Computed values

## In<sub>2</sub>GaAlO<sub>6</sub> (space group P-6m2, hexagonal), uniaxial strain ε = -1.5% along [11-20]
LDA results
computed E<sub>g</sub>: 2.04 eV

## ZrPt2SnS8 (space group P2)
MS2 results
computed E<sub>g</sub>: 1.49 eV

## ordered W<sub>0.5</sub>Mo<sub>0.5</sub>O<sub>3</sub>, nanosheet, +2.4% uniaxial strain along the shortest lattice vector, other dimensions fixed
PBE results
computed E<sub>g</sub>: 1.14 eV

## KTiPCl (space group R3m, rhombohedral), in the KTiPBr lattice
PBE results
computed E<sub>g</sub>: 0.00 eV

## WSSe (space group P-6m2, hexagonal), P-6m2 chemical order, 30% hetero-pairs
HSE06 results
computed E<sub>g</sub>: 1.35 eV
experimental value: WSSe (P3m1): optical gap = 1.84 eV (film, 1 layer, photoluminescence band centre)

## MgCu<sub>2</sub>SnS<sub>4</sub> (space group I-4, tetragonal)
PBE results
computed E<sub>g</sub>: 0.28 eV
experimental value: MgCu2SnS4 (I-4): band gap = 1.55 eV (film, optical absorption)

## barium chloride (space group P-3m1, trigonal)
PBE+D3(BJ) results
computed E<sub>g</sub>: 5.08 eV

## orthorhombic barium metaplumbate, -1.5% [100] uniaxial strain, lateral dimensions fixed
HSE06@PBE results
computed E<sub>g</sub>: 0.52 eV

## B3 silver chloride
PBE0@PBE results
computed E<sub>g</sub>: 3.49 eV
experimental value: AgCl (Fm-3m): band gap = 3.0 eV

## alpha-cristobalite SiO2 (space group P41212), +1.5% biaxial strain in the (001) plane, other dimensions held
HSE03 results
computed E<sub>g</sub>: 7.02 eV
experimental value: unstrained SiO2 (amorphous, fused silica): band gap = 9.0 eV (298 K)

## LiSbSe<sub>2</sub> (space group I4<sub>1</sub>/amd, tetragonal), biaxial ε<sub>∥</sub> = -1.5%, (100) plane
r2SCAN+rVV10 results
computed E<sub>g</sub>: 0.00 eV

## Cs<sub>2</sub>LiLaI<sub>6</sub> (space group Fm-3m, cubic)
PBE0@PBE results
computed E<sub>g</sub>: 5.07 eV